{"compound": "Ti2NiSi2", "space_group": "P4/mbm, tetragonal", "method": "DFT-HSE06", "bulk modulus B_0 [GPa]": 177}
{"compound": "InGa3Al2P6", "space_group": "C222, orthorhombic", "method": "DFT-PBEsol", "hole effective mass (harmonic mean over directions) [mₑ]": 0.269, "arithmetic mean of the Voigt and Reuss shear moduli [GPa]": 45.91, "Young's modulus (Voigt–Reuss–Hill average) [GPa]": 116.1, "Voigt-Reuss-Hill Poisson ratio ν_VRH": 0.264, "Vickers hardness predicted by an empirical model [GPa]": 6.932}
{"compound": "MgHf2Ti", "space_group": "P4/mmm, tetragonal", "method": "PBEsol+DMFT", "largest long-lived d-shell local moment in the paramagnetic state [μB]": 0.116, "max. d-shell μ_inst [μB]": 1.620, "quasiparticle mass enhancement": 1.034}
{"compound": "Ra2LaMoO6", "space_group": "Fm-3m", "system": "-0.5% biaxial strain in the (001) plane", "method": "DFT-r2SCAN", "V/N [Å3/atom]": 16.3}
{"compound": "WSn", "space_group": "P6/mmm", "method": "DFT-PBEsol", "ΔH_f [eV per atom]": 0.35}
{"compound": "ZrO2", "space_group": "P42/nmc, tetragonal", "method": "PET-OMat-S+D3(BJ) (machine-learned potential)", "V/N [Å3/atom]": 11.3, "experimental value": "volume 11.16 Å³/atom (diffraction)"}
{"compound": "K2BaTa2O7", "space_group": "I4/mmm, tetragonal", "method": "DFT-PBEsol", "electron effective mass m* [mₑ]": 0.43}
{"compound": "PbH2CdO2Cl2", "space_group": "P3m1, trigonal", "method": "GW (G₀W₀@HSE06)", "calculated bandgap [eV]": 4.23}